Pt1 S6 Sn1 V1 (Cm), free-standing 2D crystal, 2-layer stack by rVV10 → energy of cleavage 0.4 J m⁻²
Au2 Pd8 Te1(110) surface (C2/m), 11.6 Å thin film by r²SCAN → mean distance to the closest neighbouring atom 2.718 Å, separation of the film's two opposite outermost atomic planes 11.14 Å, closest atom–atom distance 2.587 Å
Bi1 Ga2 Sn2(101) surface (I4/mmm), 11.2 Å thin film by PBEsol+D3(BJ) → work function 4.2 eV
IrB3 (P-6m2) by HSE → computed band gap Eg 0.0 eV
monoclinic Cu2SiS3 (Cc), Cu-site Cr (Cr(Cu)) (site 1 of 2), with 25% chromium by r²SCAN → net spin magnetization integrated over the cell 5 μ_B, largest local spin magnetic moment μ_spin 3.863 μ_B
O12 Sr1 W4 (Im-3m), neutral O self-interstitial (O(i)), supercell size: 34 atoms by r²SCAN → maximum atomic displacement in the host lattice 0.038 Å
La2 S1 Se5 Yb2 (Cm) by r²SCAN → Debye temperature from elastic constants 238.8 K
Bi3TaO7 (C2221), W substituting for Ta, 1 in 4 by r²SCAN+D3(BJ) (remark: doubtful: differences from other cells or methods may come from unequal k-meshes, smearings or other settings) → largest local spin magnetic moment μ_spin 0.413 μ_B
Ti2IrRh (Cmcm) by PET-MAD-S 1.6 (machine-learned potential) → bulk modulus 167 GPa
Ba2 Pd1 Se1(11-20) surface (R-3m), 9.1 Å thin film by r²SCAN → surface energy 0.6 J m⁻²
As2 Ca1 Cu4 (R-3m), Cu-site Hg (Hg(Cu)) (next to 4 As and 6 Cu), site fraction 1/16 by r²SCAN (remark: doubtful) → ΔE_sub 1.3 eV
Cu2SnS3 (Fdd2), (010) surface, 5.7 Å film by GGA-PBEsol → surface energy 0.5 J m⁻²
Mg2 O1 Sc6 (Fm-3m), Mg-site Mn (Mn(Mg)), site fraction 1/8 by HSE → electronic DOS in a window of about ±0.4 eV centered on the Fermi energy 0.619 states/eV per atom, spin polarization near the Fermi level 7.84 %, net spin magnetization integrated over the cell 0.986 μ_B, largest local spin magnetic moment μ_spin 4.395 μ_B
ZrSn3S7Se (Pm), sheet, 2 layers by rVV10 → CBM depth below vacuum 6.0 eV
Ca1 Hf3 N4 (P63/mmc), neutral Hf self-interstitial (Hf(i)), relative to the pure elements, supercell of 48 atoms by r²SCAN+SOC (remark: doubtful: it includes the strain energy of another functional's geometry) → energy of formation 7.7 eV
N4 Si1 Sn1 Zn2 (Pmn21) by r²SCAN → volume per atom 12 Å^3/atom
Cu4 Pd1 Ta1 (F-43m), Pd-site Ag (Ag(Pd)), site fraction 1/4 by TM → ΔE_sub 1.1 eV
As2 Ba1 Hf1 (P63/mmc) by r²SCAN → E_form -1.3 eV per atom
Fe3 Ni4 Pt4 (Immm) by GGA-PBEsol → total magnetic moment per atom 1.1 μB/atom
Al3 In2 Rh1 Y3(10-10) surface (P-62m), 18.5 Å thin film by r²SCAN+SOC → computed band gap Eg 0.0 eV
C8 Si7 Sn1 (C2), C-site Ge (Ge(C)) (site 1 of 4), site fraction 1/24 by mBEEF → computed widest band gap in the vicinity of the Fermi level 1.278 eV, computed highest occupied to lowest unoccupied eigenvalue gap 1.278 eV
K2 Se4 Tl1 V1(001) surface (I-42m), 7.6 Å thin film by GGA-PBEsol → IP 5.5 eV
ruthenium dioxide (RuO2) (C2/m), O-site F (F(O)) (site 1 of 3), site fraction 1/24 by SevenNet-l3i5 (machine-learned potential) → ΔE_sub -0.6 eV
aluminum nitride (AlN) (F-43m) by r²SCAN → volume per atom 10 Å^3/atom; vs measured: AlN (P63mc): volume = 10.43 Å³/atom (diffraction)
SrLaAuIn (F-43m), Ca substituting for La, 1 in 8 by HSE12s → electronic DOS in a window of about ±0.4 eV centered on the Fermi energy 0.592 states/eV per atom
Cu2 Sb1 Te3 (Cc), Cu-site Co (Co(Cu)) (site 1 of 2), site fraction 1/12 by SOGGA11 (remark: doubtful: it includes the strain energy of another functional's geometry) → ΔE_sub -0.4 eV
Cs1 Hg2 Se4 Tl1 (I222) by r²SCAN → me* 0.35 m_0
Mn3Co (I4/mmm) by GGA-PBEsol (remark: doubtful) → total magnetic moment per atom 0.1 μB/atom
Ba1 S6 (C2/c) by DFT-LDA → computed band gap Eg 0.5 eV
C2 Co11 Ni1 Zn4 (I4mm) by optPBE-vdW → total magnetic moment per atom 0.6 μB/atom
Sc4TiSb5 (I4/mmm), (001) surface, 14.4 Å film by r²SCAN+D3(BJ)-ATM+SOC → work function 4.2 eV
Au1 In1 Zr1 (P63/mmc) by SevenNet-0 (machine-learned potential) → E_form -0.4 eV per atom